First-principles data

## tetragonal CuCaN [P4/mmm]
r²SCAN results
ΔEf: -0.57 eV atom⁻¹

## tetragonal Mn₂OBr₂ [I4̄m2]
r2SCAN+U results
net magnetic moment μ: 0.00 Bohr magnetons per atom

## triclinic TcReTe₄ [P1̄]
HSE results
calculated band gap: 0.62 eV

## monoclinic GeP
r2SCAN+rVV10 results
calculated band gap: 0.71 eV
measured: band gap 0.9 eV

## RbNa2BP2 [I4/mmm]
HSE results
calculated smallest direct band-gap energy Eg,dir: 2.60 eV

## triclinic PdCsF₅ [P1], no spin
r2SCAN+rVV10 results
modulus of elasticity in shear: 9 GPa
Young's modulus E: 23 GPa

## LaAgAs2 [P4/nmm]
r2SCAN+rVV10 results
net magnetic moment μ: 0.00 Bohr magnetons per atom

## tetragonal MnBeO₂ [I4̄2d], double counting: following, kelvin: 600
PBEsol+DMFT at 600 K, paramagnetic results
Eg (DMFT, paramagnetic): 4.1 eV
maximum single-axis long-lived local moment of the paramagnetic phase from DMFT: 4.8 μ_B
largest equal-time local moment along one axis in DMFT: 4.82 μ_B

## hexagonal LaHSe [P6̄m2]
r²SCAN results
volume: 20.0 Å³/atom

## KAgTe [P-6m2]
r2SCAN+rVV10 results
ΔEf: -0.72 eV atom⁻¹

## orthorhombic CuLi₂O₂ [Immm]
PBE+D3 results
maximum atomic magnetic moment μ_max: 0.56 μ_B
volume magnetization μ0M: 0.00 T
min(E_non-FM) − EFM: -12 meV per magnetic atom
measured: ordered moment 0.96 μB (orthorhombic Immm, for Cu, powder neutron diffraction), saturation moment per atom 0.198 μB (single crystal, in a saturating field, 1.45 K, pulsed-field magnetization to 60 T)

## hexagonal Rh₂MnCaO₆ [P6₃/mcm]
r2SCAN+U results
ΔEf: -1.72 eV atom⁻¹

## cubic Ni₄H₃ [Pm3̄m]
GGA-PBE results
ΔEf: -0.01 eV atom⁻¹

## orthorhombic NdTeBr [Pmmn]
GGA-PBE results
ΔEf: -1.63 eV atom⁻¹

## tetragonal Fe₄Sr₄O₁₁ [I4/mmm]
r2SCAN+U results
maximum atomic magnetic moment μ_max: 3.76 μ_B
volume magnetization μ0M: 0.00 T
min(E_non-FM) − EFM: -105 meV per magnetic atom
measured: Fe4Sr4O11 (orthorhombic oxygen-vacancy-ordered perovskite, Cmmm): ordered moment 3.55 μB (powder, for Fe, neutron diffraction)

## Na5V2N2F10 [P-1]
r2SCAN+U results
calculated band gap: 1.07 eV

## orthorhombic perovskite CoGdO₃
GGA-PBE results
ΔEf: -2.23 eV atom⁻¹

## rhombohedral InAu₅Y₂ [R3̄m]
r²SCAN results
modulus of elasticity in shear: 14 GPa
Young's modulus E: 39 GPa

## orthorhombic Rh₂O₃ [Fddd]
DD-r2SCANH with spin-orbit coupling results
calculated band gap: 1.02 eV
measured: Rh2O3 (I, R-3c): band gap 1.4 eV

## CsSmSe2 [P63/mmc]
r²SCAN results
volume: 33.9 Å³/atom

## Sr(OH)Br [P213]
r2SCAN+rVV10 results
calculated band gap: 5.37 eV

## orthorhombic InLi₂RbBr₄ [Amm2]
r2SCAN+rVV10 results
volume: 29.7 Å³/atom

## CsVTcO5 [P21/m]
r2SCAN+U results
volume: 15.1 Å³/atom

## LaOBr [R-3m]
vdW-DF3-opt2 results
net magnetic moment μ: 0.00 Bohr magnetons per atom